Bi2Hg2RbCs (P4mm, tetragonal) / r²SCAN+SOC / average volume per atom: 39.8 Å³ per atom
Al3Ga2Y2As7 (R3m, rhombohedral) / r²SCAN+D3(BJ) / average volume per atom: 25.3 Å³ per atom
HfO2 (P4_2/nmc, tetragonal) / PET-OMat-S (machine-learned potential) / average volume per atom: 11.2 Å³ per atom [expt.: HfO2 (P21/c): volume 11.53 Å³/atom (diffraction)]
Ga2InP2As (Imm2, orthorhombic) / PET-OMAD-S (machine-learned potential) / average volume per atom: 22.6 Å³ per atom
MgO, -2% uniaxial strain along [001] / rigid-ion Morse (force field) / average volume per atom: 9.4 Å³ per atom [expt.: unstrained MgO (Fm-3m): volume 9.34 Å³/atom (diffraction)]
InAg3CaSr (Cm, monoclinic) / PBEsol / average volume per atom: 24.4 Å³ per atom
ordered CrS1.5Se0.5 (P3m1, trigonal), at 4 GPa / LDA+U / average volume per atom: 14.9 Å³ per atom
LaCsSeTe (R3m, rhombohedral) / HSE06 / average volume per atom: 39.7 Å³ per atom
CdHg2ZnTe4 (P-4m2), -2% biaxial strain in the (110) plane / PET-OMat-S (machine-learned potential) / average volume per atom: 34.3 Å³ per atom
Bi2Cd2Mg (P-3m1, trigonal) / WC / average volume per atom: 28.2 Å³ per atom
TiN (P-6m2) / HISS / average volume per atom: 9.6 Å³ per atom [expt.: TiN (Fm-3m): volume 9.49 Å³/atom (diffraction)]
chalcopyrite CdGeP2 (I-42d, tetragonal) / LDA / average volume per atom: 21.8 Å³ per atom [expt.: volume 22.15 Å³/atom (diffraction)]
ZnAgNO4 (I-4, tetragonal) / r2SCAN / average volume per atom: 12.4 Å³ per atom
ZnCdMg6Te8 (P4/mmm, tetragonal) / MACE-MPA-0 (machine-learned potential) / average volume per atom: 26.9 Å³ per atom
Lu2Si2Se7 (C2/m) / MACE-MPA-0 (machine-learned potential) / average volume per atom: 28.5 Å³ per atom
Ag2LiGe (Fm-3m, cubic) / r2SCAN / average volume per atom: 16.1 Å³ per atom [expt.: volume 15.82 Å³/atom (diffraction)]